First-principles data

AuAlS2 in C2/c, +1.5% biaxial strain in the (001) plane, other dimensions held
functional: DFT-HSE06
computed direct band gap: 2.097 eV

GaBrI2 in P-1, at a pressure of 8 GPa
functional: MS-PBEl
computed direct band gap: 1.667 eV

ZrLa2CaO6 in R-3
functional: DFT-HSE06
computed direct band gap: 5.981 eV

rock-salt lead(II) selenide, under +3.6% shear between [001] and [110]
functional: MN12-SX
computed direct band gap: 1.110 eV
experiment: unstrained PbSe (rocksalt, Fm-3m): smallest direct gap = 0.29 eV (300 K, direct)

Sr2AsI in R-3m, uniaxial ε_[1-100] = +3%, ε_⊥ = 0
functional: DFT-HSE06
computed direct band gap: 2.351 eV
strain energy: 5.651 meV per atom
σ_uniaxial (tensile > 0): 1.627 GPa

GeSi2N4 in Fd-3m, at a pressure of 5 GPa
functional: WC
computed direct band gap: 3.420 eV

ZrSe2Br2 in C2/m, biaxially strained by -1.2% in the (001) plane
functional: r2SCAN+D3(BJ)
computed direct band gap: 1.415 eV

Zn2BeCdS4 in R3m
functional: HSE12
computed direct band gap: 3.280 eV

Mg3ZnO4 in Pm-3m, -4.5% uniaxial strain along [111]
functional: WC
computed direct band gap: 3.173 eV

CrGe2 in P6222
functional: DFT-r2SCAN
computed direct band gap: 0.461 eV

VCsBr6 in C2/m
functional: DFT-r2SCAN
computed direct band gap: 0.534 eV

2H-tungsten disulphide, under +1.2% shear between [0001] and [11-20]
functional: rev-vdW-DF2
computed direct band gap: 1.794 eV
experiment: WS2 (P63/mmc): smallest direct gap = 1.97 eV (roughly, as the A exciton's energy, at an unstated temperature, by spectroscopic ellipsometry, on exfoliated multilayer flakes)

ScInN2 in C2/m, +2.4% uniaxial strain along [001], other dimensions held
functional: DFT-HSE06
computed direct band gap: 2.557 eV

NaClF in I4/mmm
functional: DFT-HSE06
computed direct band gap: 3.670 eV

Cd2CaCs2Te4 in C2/m
functional: evGW0@r2SCAN
computed direct band gap: 2.842 eV

Li2CsP in R-3m
functional: GW (G0W0 from r2SCAN)
computed direct band gap: 1.827 eV

HfSnPt2Se8 in P2/m, -2.4% uniaxial strain along [100]
functional: rVV10
remark: doubtful: the gap is so narrow that the bands may be crossed or inverted
computed direct band gap: 0.492 eV

HgBe3Te4 in P-43m, biaxially strained by +3% in the (110) plane
functional: B3PW91
computed direct band gap: 1.957 eV

CdAg2GeS2Se2 in Fmm2
functional: DFT-HSE06
computed direct band gap: 1.141 eV

rubidium hexachlorostannate in R-3
functional: DSH
computed direct band gap: 5.864 eV
experiment: Rb2SnCl6 (Fm-3m): optical gap = 4.42 eV (powder, diffuse reflectance)

anti-Ruddlesden–Popper Bi2Ca4O
functional: HSE12
computed direct band gap: 2.039 eV

PbAg2SrCl6 in R-3, uniaxially strained by +1.5% along [1-100]
functional: LDA (VWN)
computed direct band gap: 3.130 eV

PbVAsO6 in P312
functional: DD-RSH-CAM
computed direct band gap: 2.155 eV

Ga2S2Te in I41md
functional: DFT-HSE06
computed direct band gap: 3.188 eV